crystal & symmetry & system & functional & remark & result & expt. \\
\hline
CdI2-type GeI$_2$ & P$\bar{3}$m1 & - & DFT-r2SCAN & - & E$_f$ -0.31 eV atom⁻¹ & formation enthalpy = -92 kJ/mol (298 K) \\
PbFeO(BO$_3$) & Pnma & - & DFT-HSE06 & - & spin moment per Fe atom 3.99 μB & - \\
ScSI & Pmmn & - & PBE0 & - & calculated lowest direct bandgap 3.60 eV & - \\
TbFeO3 & Pnma & - & DFT-PBE & - & E$_f$ -2.42 eV atom⁻¹ & formation enthalpy = -2.869 eV/atom (compiled experimental thermochemistry) \\
alpha-Gd & - & - & r²SCAN+D3 & - & spin moment per Gd atom 7.58 μB & ordered moment = 6.44 μB (single crystal, for Gd, local 4f moment by spin density integration, below saturation at unstated measurement temperature, excludes conduction electron polarization, polarized neutron diffraction) \\
Na$_3$WO$_4$Cl & P4/nmm & on the r2SCAN structure & r²SCAN with independent particles and HSE06's gap, where absorption reaches 1 per μm & - & calculated optical gap E$_{opt}$ 6.65 eV & - \\
Na$_2$MnGe$_2$Se$_6$ & I4/mcm & on the r2SCAN+rVV10 structure & LAK & - & calculated lowest direct bandgap 1.87 eV & - \\
rhombohedral B4C & R-3m & on the r2SCAN structure & an optimally tuned hybrid & - & calculated energy gap 2.72 eV & band gap = 2.09 eV (optical measurements) \\
LaPO4 & P21/c & - & AM05 & - & orientation-averaged shear modulus G 49.9 GPa; aggregate Young's modulus 130 GPa; polycrystalline Poisson's ratio ν 0.298; c$_{11}$ 237 GPa; c$_{12}$ 70.7 GPa; c$_{13}$ 69.1 GPa & shear modulus = 52 GPa (monazite), Young's modulus = 133 GPa (polycrystal), Poisson's ratio = 0.28 (monazite) \\
monoclinic WO$_2$ & - & - & PBE+U & - & net magnetic moment μ 0.67 μB/atom & - \\
titanite-type CaSi$_2$O$_5$ & C2/c & - & DFT-r2SCAN & - & atomic volume 10.0 Å3/atom & volume = 10.00 Å³/atom (diffraction) \\
stibnite-type Bi$_2$S$_3$ & - & on the r2SCAN+rVV10 structure & r²SCAN+rVV10 with independent particles and G0W0's gap & - & electronic contribution to the dielectric constant 11.7 & electronic permittivity = 10.9 (orthorhombic) \\
double perovskite Ba$_2$MgWO$_6$ & - & - & BLYP & the highest polar mode's & TO phonon frequency at Γ 549 1/cm & - \\
cotunnite-type PbBr$_2$ & - & - & vdW-DF3-opt2 & - & atomic volume 30.2 Å3/atom & volume = 30.34 Å³/atom (diffraction) \\
alpha-Co$_2$SiO$_4$ & - & - & DFT-r2SCAN & - & calculated lowest direct bandgap 1.31 eV & - \\
CeRu2Si2 & I4/mmm, no. 139 & - & revPBE+D3 & - & atomic volume 16.3 Å3/atom & volume = 17.15 Å³/atom (diffraction) \\
orthorhombic BaZn$_2$As$_2$ & - & on the r2SCAN structure & PBE0 & - & calculated lowest direct bandgap 1.39 eV & - \\
ScAu$_2$ & I4/mmm & - & BLYP & - & E$_f$ -0.89 eV atom⁻¹ & formation enthalpy = -250.2 kJ/mol (high-temperature direct synthesis calorimetry) \\
clinopyroxene CaFeSi$_2$O$_6$ & - & - & r²SCAN0 & - & compression modulus 122 GPa & bulk modulus = 119 GPa (hedenbergite, K' assumed 4, DAC powder XRD) \\
CdCl2-type CoCl$_2$ & - & - & PBE+D3 & D3 may have made this false & E$_f$ -0.69 eV atom⁻¹ & formation enthalpy = -313 kJ/mol (298 K, assessed thermochemical data) \\
gamma-CuI & F-43m & - & DFT-r2SCAN & - & longitudinal velocity of sound 3.35 km/s; transverse sound velocity v$_t$ 1.65 km/s; θ$_D$ 181 K & longitudinal speed of sound = 2.797 km/s (zincblende, single crystal, 300 K, Hill average of single-crystal constants, ultrasonic pulse), Debye temperature = 168 K (polycrystal, calorimetric, adiabatic calorimetry from 5 K) \\
Li$_2$WO$_3$(TeO$_3$) & P2$_1$/c & - & DFT-PBEsol & - & unit-cell edge length a 5.351 Å; lattice parameter b 12.959 Å; c-axis length 8.493 Å; β 125.24 ° & - \\
anatase TiO$_2$ & - & - & DFT-PBE & - & atomic volume 11.7 Å3/atom & volume = 12.01 Å³/atom (diffraction) \\
CaC2-type KO$_2$ & - & - & DFT-r2SCAN & - & net magnetic moment μ 0.03 μB/atom & - \\
Ni$_2$P & P$\bar{6}$2m & - & r²SCAN+D4 & - & spin moment per Ni atom 0.00 μB & - \\
triclinic CuWO$_4$ & - & - & B3LYP & - & unit-cell edge length a 4.891 Å; lattice parameter b 4.931 Å; c-axis length 6.092 Å; unit cell angle ∠(b, c) 86.72 °; β 78.59 °; γ 85.21 ° & a = 4.709, b = 5.845, c = 4.884 Å (triclinic cuproscheelite, powder x-ray diffraction, on the paper's own axes) \\
Tm$_2$CdS$_4$ & Fd$\bar{3}$m & on the r2SCAN structure & DD-r²SCANH & 4f levels left out & calculated energy gap 2.69 eV & band gap = 2.4 eV (spinel) \\
Ba$_4$B$_{11}$O$_{20}$F & Cmc2$_1$ & - & SCAN & - & atomic volume 12.1 Å3/atom & volume = 12.04 Å³/atom (296 K, diffraction) \\
Sr$_4$V$_2$O$_4$(Se$_2$O$_5$)(SeO$_3$)$_4$ & Fdd2 & - & DFT-r2SCAN & - & calculated energy gap 3.00 eV & band gap = 2.66 eV (powder, UV-vis diffuse reflectance) \\
Pd3P2S8 & P-3m1 & on the r2SCAN+rVV10 structure & LC-ωPBE & - & calculated energy gap 7.60 eV & optical gap = 2.0 eV (roughly, at 300 K, from a Tauc plot of transmittance, on an exfoliated single crystal) \\
PbB$_4$O$_7$ & Pmn2$_1$ & - & DFT-PBEsol & - & unit-cell edge length a 10.848 Å; lattice parameter b 4.454 Å; c-axis length 4.243 Å & a = 10.86, b = 4.463, c = 4.251 Å (293 K, diffraction, on the paper's own axes) \\
Bi$_{12}$GeO$_{20}$ & I23 & on the r2SCAN structure & QSGW with the vertex & - & calculated energy gap 4.49 eV & optical gap = 3.0 eV (absorption edge, approximate) \\